Simulation summary

Within HSE12s, Sc₅Ir₄In (space group P4/mmm, No. 123) is found to have a calculated band gap of 0.00 eV.
Within SCAN, RuAl₂ (space group I4/mmm, No. 139) is found to have a calculated band gap of 0.00 eV. Experiment gives RuAl2 (Fddd) a band gap of 0.3 eV (polycrystal, 95% dense, Arrhenius fit of resistivity above 500 K).
SrLaAgZn (space group Pm, No. 6) was studied in BEEF-vdW, where its calculated band gap equals 0.00 eV.
an Y₄Au₃Zn(110) slab (space group P4/mmm, No. 123) (film 5.0 angstroms in thickness) was studied in DFT-r2SCAN, where its calculated band gap equals 0.00 eV.
a CuAuO₂(101̄0) slab (space group P6₃/mmc, No. 194) (film 7.7 angstroms in thickness) was studied in HISS, where its calculated band gap equals 0.00 eV.
Within DFT-r2SCAN, a (100)-cut slab of Ag₂Sn (approximately 7 Å thick, with Bi on the outermost Sn sites) is found to have a calculated band gap of 0.00 eV.
Within DFT-r2SCAN, a ScAuIn(112̄0) slab (space group P6̄m2, No. 187) (film 9.3 angstroms in thickness) is found to have a calculated band gap of 0.00 eV.
Within DFT-HSE06, Cs₅CuAs₂ (space group R3̄m, No. 166) is found to have a calculated band gap of 1.44 eV.
Within DFT-HSE06, La₄GeSb (space group P2₁/m, No. 11) is found to have a calculated band gap of 0.00 eV.
The (010) surface of K2HOCl (space group P21/m) (8.3 Å film) was studied in r2SCAN+D3(BJ), where its calculated band gap equals 4.23 eV.
Within HISS, a lanthanum disulphide(100) slab (space group Pnma, No. 62) (film 8.0 angstroms in thickness) (remark: doubtful: the cells may differ in a second way, such as a distortion that only some of them made, so their differences needn't come from the stated change) is found to have a calculated band gap of 3.02 eV.
a B19 VPt(001) slab (film 14.2 angstroms in thickness) was studied in DFT-HSE06, where its calculated band gap equals 0.00 eV.
a SrZn₂Sn₂(100) slab (space group P2₁/m, No. 11) (film 18.7 angstroms in thickness) was studied in r2SCAN+rVV10, where its calculated band gap equals 0.00 eV.
The (110) surface of Ba2SrMg (space group P4/mmm) (12.2 Å film) was studied in DFT-HSE06, where its calculated band gap equals 0.00 eV.
Within DFT-PBEsol, a ScPtPdZn(100) slab (space group I4̄m2, No. 119) (film 6.1 angstroms in thickness) is found to have a calculated band gap of 0.00 eV.
Within TASK, NaLi₂Ca₆N₃Te₃ (space group C2/m, No. 12) is found to have a calculated band gap of 1.30 eV.
Within PBEsol+SOC, fergusonite cerium orthoniobate is found to have a calculated band gap of 0.00 eV. As measured, it has a band gap of 3.25 eV (monoclinic fergusonite, powder, 300 K, diffuse reflectance).
Within HISS, a KAs(001) slab (space group P2₁2₁2₁, No. 19) (film 17.3 angstroms in thickness) is found to have a calculated band gap of 1.47 eV.
Within BEEF-vdW, Mo₃N₂ (space group R3̄c, No. 167) is found to have a calculated band gap of 0.00 eV.
Within GW (G0W0 from HSE06), Nb₄Fe₂NiPtSn₄ (space group I4̄, No. 82) is found to have a calculated band gap of 0.43 eV.
Cs₃Rb₂CuBi₂ (space group R3̄m, No. 166) was studied in PBE0, where its calculated band gap equals 1.57 eV.
Within DFT-HSE06, AuCoF₆ (space group P1̄, No. 2) is found to have a calculated band gap of 2.97 eV.
a MgAg₈Sn₂(100) slab (space group C2/m, No. 12) (film 14.6 angstroms in thickness) was studied in DFT-HSE06, where its calculated band gap equals 0.00 eV.
Within DFT-r2SCAN, Pd₂Ga₂Al (space group P3̄m1, No. 164) is found to have a calculated band gap of 0.00 eV.